We ran PET-MAD-S 1.6 (machine-learned potential) on cubic HfO2 in Fm-3m and found that its E − E(P21/c) is 82.44 meV atom⁻¹. We ran PBEsol on BaSrHf2O6 in Amm2 (remark: doubtful) and found that its hole effective mass mh* harmonically averaged over directions is 1.214 m0. When cubic perovskite CsCdF3 in Pm-3m (+2.4% uniaxial strain along [001]) is calculated with r2SCAN, the calculated min. direct gap is 5.135 eV. As measured, ZnSe (F-43m) has an electronic permittivity of 5.75 (286 K) and a refractive index of 2.4 (mean value). When ZnSe is calculated with PBE (remark: doubtful), the average electronic part of the relative permittivity is 7.379 and the mean long-wavelength refractive index is 2.716. Experimentally, AuCuZn2 (Fm-3m) has a = 6.112 Å (Cu2MnAl type). We ran PBE on Heusler AuCuZn2 in Fm-3m and found that its lattice constant a is 6.180 Å, its calculated density is 11.01 g/cm³ and its mean distance to the closest neighbouring atom is 2.676 Å. We ran r2SCAN on tetragonal Sr2TiPbO6 in P4/mmm and found that its average electron effective mass is 0.20 m0. When orthorhombic NaTa2O5 in Cmmm is calculated with PBEsol, the N(E) within ~0.4 eV of EF is 0.164 states/eV per atom and the maximum zone-centre phonon frequency ω_max of the modelled cell is 747.8 cm⁻¹. When tetragonal Zr5SiN8 in I-4 is calculated with PET-OMat-S (machine-learned potential), the lowest zone-center optical phonon frequency (negative if imaginary) is 78.11 cm⁻¹. When a two-dimensional crystal of MoSe2 is calculated with PBE, the vacuum work function is 5.1 eV. Experimentally, BiOCl (P4/nmm) at ambient pressure has a volume of 18.59 Å³/atom (diffraction). When matlockite-type BiOCl (at 8 GPa) is calculated with PBE+D3(BJ), the average volume per atom is 17 Å³ per atom. When orthorhombic ordered W0.25Mo0.75Te2 in Pmm2 (+4.5% shear strain between [010] and [001]) is calculated with LDA, the strain energy is 4.157 meV atom⁻¹ and the shear stress σs is 1.140 GPa. When Hf2TiSe4Te2 in P3m1 (+0.8% biaxial strain in the (0001) plane) is calculated with r2SCAN+D3(BJ) (remark: doubtful), the N(E) within ~0.2 eV of EF is 0.136 states/eV per atom. When a two-dimensional crystal of VSSe is calculated with PW91, the magnetic moment per atom is 0.2 μ_B/atom. When monoclinic ordered Mg0.375Zn0.625O in Pm (+1% uniaxial strain along [001]) is calculated with PW91, the hole effective mass mh* harmonically averaged over directions is 0.754 m0. In experiments on unstrained CrTe (P63/mmc), the volume is 21.31 Å³/atom (diffraction). When NiAs-type CrTe in P63/mmc (+1.2% biaxial strain in the (11-20) plane) is calculated with SevenNet-l3i5 (machine-learned potential), the average volume per atom is 24 Å³ per atom. When orthorhombic ordered Ta0.5Nb0.5P in Imm2 is calculated with PET-OMat-S (machine-learned potential), the lowest zone-center optical phonon frequency (negative if imaginary) is 156.2 cm⁻¹. When HfZrO4 in P-4m2 (+3.6% biaxial strain in the (001) plane) is calculated with MACE-MPA-0+D3(BJ) (machine-learned potential), the average volume per atom is 12 Å³ per atom. When orthorhombic CaTeO4 in Cmcm is calculated with MACE-MPA-0 (machine-learned potential), the B0 is 29 GPa. We ran HSE06 on tetragonal La2CoAlO6 in P4/mmm and found that its magnetic moment per atom is 0.0 μ_B/atom. We ran r2SCAN+rVV10 on hexagonal NbReS2Se2 in P-6m2 (-3% biaxial strain in the (0001) plane) and found that its N(E) within ~0.2 eV of EF is 0.766 states/eV per atom. We ran LDA on hexagonal InBN2 in P-6m2 and found that its average volume per atom is 14 Å³ per atom. When rhombohedral Cr3MnSi4 in R3 (+1.6% biaxial strain in the (0001) plane, other dimensions held) is calculated with LDA (remark: doubtful), the magnetic moment per atom is 0.1 μ_B/atom. We ran PBE on W3Al5 in P4/mmm and found that its N(E) within ~0.2 eV of EF is 0.601 states/eV per atom. We ran r2SCAN on CrVO4-type PVO4 (-1.5% biaxial strain in the (001) plane) and found that its magnetic moment per atom is 0.3 μ_B/atom.